## SrHg₃F₈ [Pm3̄m, no. 221]
r2SCAN results
density: 7.864 g cm⁻³
mean NN distance: 2.426 Å
length of lattice vector a: 5.622 Å
average nearest-neighbor distance around Sr (CN = 8): 2.472 Å
average nearest-neighbor distance around Hg (CN = 8): 2.422 Å

## Sr₄GeSeI₂ [P2/m, no. 10]
PET-OMat-S (machine-learned potential) results
remark: without LO-TO splitting
maximum zone-center phonon frequency (no LO-TO splitting): 163 1/cm

## Ir₂ZnSi [P4/mmm, no. 123]
r2SCAN+SOC results
remark: doubtful
average Fermi velocity: 6.064 10⁵ m/s

## Al₂TeSe₄ [I4/m, no. 87], -3% uniaxial strain along [110]
PBEsol results
remark: without LO-TO splitting
maximum zone-center phonon frequency (no LO-TO splitting): 401 1/cm

## Cs₂SrZn₂Se₄ [C2/m, no. 12]
optB88-vdW results
atomic volume: 31.6 Å3/atom

## Pd₂AuSn₂ [P3̄m1, no. 164]
r2SCAN results
electronic DOS in a window of about ±0.2 eV centered on the Fermi energy: 0.289 states/eV per atom

## Mg₂SnSiN₄ [I4̄2m, no. 121], at 10 GPa
HSE06 results
calculated bandgap: 3.07 eV

## TiN [R3m]
PBEsol results
remark: doubtful
intrinsic resistivity at 300 K: 36.6 micro-ohm cm
measured: TiN (face-centred cubic, Fm-3m): resistivity 25 μΩ cm (298 K)

## SrPtSn₂Si [I4mm, no. 107], on the lattice of BaPtSn2Si
MS1 results
electronic DOS in a window of about ±0.2 eV centered on the Fermi energy: 0.288 states/eV per atom

## K₅AuBr₄ [C2/m, no. 12]
PBEsol results
bulk modulus K: 15 GPa

## CaCN₂ [R3̄m, no. 166]
r2SCAN results
atomic volume: 14.6 Å3/atom
measured: volume 14.54 Å³/atom (diffraction)

## In₄AlP₅ [Imm2, no. 44]
HSE06 results
calculated bandgap: 1.79 eV
measured: Al0.2In0.8P (P63mc): band gap 1.8 eV (nanostructure, 300 K, broad cathodoluminescence peak assigned to the shell)

## HfZrMoAu [F4̄3m, no. 216]
HSE06 results
electronic DOS in a window of about ±0.2 eV centered on the Fermi energy: 0.689 states/eV per atom
average Fermi velocity: 4.644 10⁵ m/s
Voigt–Reuss–Hill shear modulus: 58.99 GPa
Young's modulus E in the Hill approximation: 157.9 GPa
elastic stiffness constant C11: 228.1 GPa
elastic stiffness constant C12: 130.1 GPa

## C6N6O3 [P63/m], at 2 GPa
HSE06+D3(BJ) results
softest optical mode frequency at q = 0 (negative if unstable): 74.02 1/cm

## Cs₂RbTlF₄ [P2/m, no. 10]
WC results
electron band mass: 0.63 m_e

## Sr₄SiGeO₈ [F222, no. 22], +1.5% shear strain between [100] and [001]
r2SCAN+SOC results
strain energy Es: 0.293 meV atom⁻¹
shear stress τ: 0.403 GPa

## AgF₂ [P2₁/c, no. 14], +1% biaxial strain in the (001) plane
PBEsol results
largest Ag–ligand distance in the first coordination shell: 2.087 Å
strain perpendicular to the (001) plane: -1.895 %

## SrAg₅In [I4̄m2, no. 119]
SevenNet-l3i5 (machine-learned potential) results
softest optical mode frequency at q = 0 (negative if unstable): 51.18 1/cm

## Ga₅Al₃Sb₈ [R3m, no. 160]
PET-OMAD-S (machine-learned potential) results
average κL at 300 K: 22.34 W/mK
κL perpendicular to c at 300 K: 24.61 W/mK
lattice contribution to the c-axis thermal conductivity at 300 K: 17.80 W/mK
mean κ_lat of the monoisotopic crystal at T = 300 K: 22.72 W/mK

## FrRb₂Ag₃As₂ [R3̄m, no. 166], on the lattice of FrRb2Ag3P2
r2SCAN results
remark: without LO-TO splitting
maximum zone-center phonon frequency (no LO-TO splitting): 239 1/cm

## La₂CuBiS₅ [Ima2, no. 46]
r2SCAN results
atomic volume: 21.9 Å3/atom

## YScNb₂Ge₂ [P4mm, no. 99]
r2SCAN results
ΔHf: -0.72 eV/atom

## Al4HfZrN4 [P2/m]
BEEF-vdW results
ΔHf: -0.92 eV/atom

## AgInGeO₄ [I4̄, no. 82]
PBEsol results
atomic volume: 16.2 Å3/atom

## Sc₂Rh₆B [Fm3̄m, no. 225], on the lattice of Ti2Rh6B
PBEsol results
intrinsic resistivity at 300 K: 8.9 micro-ohm cm

## Al₃InN₄ [P4̄3m, no. 215]
SCAN+rVV10 results
mixing enthalpy with respect to F4̄3m AlN and F4̄3m InN: 59.10 meV atom⁻¹

## Mg₂TiO₄ [Imma, no. 74]
HSE06 results
atomic volume: 10.7 Å3/atom

## Mo₃Bi [Pm3̄n, no. 223]
PET-OMAD-S (machine-learned potential) results
remark: without LO-TO splitting
maximum zone-center phonon frequency (no LO-TO splitting): 222 1/cm

## Sc₂ZrGaC [P4/mmm, no. 123]
HSE03 results
electronic DOS in a window of about ±0.4 eV centered on the Fermi energy: 0.338 states/eV per atom

## AuLaO₂ [P2₁/m, no. 11]
r2SCAN results
calculated bandgap: 2.89 eV

## K2HgSiS4 [I-42m]
r2SCAN+D4 results
remark: doubtful: it includes the strain energy of another functional's geometry
ΔHf: -0.91 eV/atom

## AcSBr [P4/nmm], -2.4% uniaxial strain along [001]
PBEsol results
remark: without LO-TO splitting
maximum zone-center phonon frequency (no LO-TO splitting): 252 1/cm